Formula; Space group; System; Theory; Result; measured
Ba5Zn6; No. 187; -; HSE06 hybrid DFT; calculated band gap 0.0 eV; -
Cu6Al; R-3m; -; HISS; density of states within about 0.2 eV of the Fermi level 0.218 states/eV per atom; -
Ag4Al; No. 87; -; HISS; calculated band gap 0.0 eV; -
Mg3HfZr2N6; C2/m; -; PET-OMat-S (machine-learned potential); bulk modulus 175 GPa; -
Au2Zn2Al; P2/c; -; r2SCAN meta-GGA; density of states within about 0.4 eV of the Fermi level 0.269 states/eV per atom; -
Sc4FeGa; -; film with its surfaces parallel to the (010) planes, about 12 Å thick (on the ordered crystal's own axes); DFT (PBEsol); "lattice constant a 5.512 Å; lattice constant b 8.165 Å; mean distance to the nearest neighbour 2.602 Å; height between the outermost atoms 9.550 Å"; -
BeCd3S2Te2; No. 160; neutral Cd on the S site (next to 1 Be), 32-atom cell; r2SCAN meta-GGA; largest shift of a host atom 0.518 Å; -
Fe2CoGa; P4/mmm; -; HISS; largest spin moment on one atom 3.139 μB; -
MgBe2Se3; No. 9; -; MACE-MPA-0 (machine-learned potential); energy of formation -0.9 eV per atom; -
BaW4O12; No. 229; -; DFT (PBEsol); density of states within about 0.4 eV of the Fermi level 0.162 states/eV per atom; -
Sr2OSe; No. 63; -; DFT (PBEsol); volume 25 Å³ per atom; -
CsCl-type VRu; -; -; PET-OMat-S (machine-learned potential); energy of formation -0.2 eV per atom; -
CsPbInBrCl5; P1; -; SevenNet-l3i5 (machine-learned potential); "transverse speed of sound in a polycrystal 1.067 km/s; elastic Debye temperature 104.1 K"; -
YScO4; No. 8; -; HSE06 hybrid DFT; median energy of the optical transitions 10.54 eV; -
antifluorite Mg2Ge; No. 225; -; vdW-DF; "shear modulus (Hill average) 44.42 GPa; Young's modulus (Hill average) 103.8 GPa; elastic constant C11 112.7 GPa; elastic constant C12 22.06 GPa; elastic constant C44 43.81 GPa; Poisson's ratio (Hill average) 0.169"; shear modulus 46.9 GPa (single crystal, isotropic average of measured single-crystal elastic constants), C11 118 GPa (single crystal, 298 K, adiabatic), C12 23 GPa, C44 47 GPa (single crystal, 298 K, adiabatic)
MnIr2Al4(0001) surface; No. 166; 6.7 Å film; HSE06 hybrid DFT; calculated band gap 0.0 eV; -
Ca2NbNi3As4; C222; Sc substituting for Ca, 1 in 6; r2SCAN meta-GGA; density of states within about 0.4 eV of the Fermi level 0.474 states/eV per atom; -
BaPbSr2Hf2S8; No. 38; -; vdW-DF3-opt2; calculated band gap 0.8 eV; -
V15Rh; No. 221; W-for-vanadium substitution (site 4 of 4), 1 in 30; r2SCAN meta-GGA; substitution energy 0.0 eV; -
Co3Ga(100) surface; No. 139; 7.2 Å film; r2SCAN meta-GGA; "density of states within about 0.2 eV of the Fermi level 0.505 states/eV per atom; spin polarisation near the Fermi level -34.37 %; largest spin moment on one atom 1.949 μB"; -
HfFeGe; P4/nmm; (001) surface, 6.2 Å film; r2SCAN meta-GGA; "mean distance to the nearest neighbour 2.505 Å; distance between the film's outermost nuclei 3.413 Å; shortest distance between two atoms 2.461 Å"; -
AgCu2Cl4; P-42m; -; DFT (PBEsol); "density of states within about 0.4 eV of the Fermi level 0.924 states/eV per atom; spin polarisation near the Fermi level -15.22 %; largest spin moment on one atom 0.161 μB"; -
alpha-SnSe; No. 62; 2D sheet, 2 layers; HSE06 hybrid DFT; calculated smallest direct gap 1.712 eV; bulk SnSe (orthorhombic layered, Pnma): smallest direct gap 1.06 eV (single crystal, 300 K, spectroscopic ellipsometry)
Rb2Cd2OSe2(010) surface; No. 12; 10.6 Å film; MS0; electron affinity 2.7 eV; -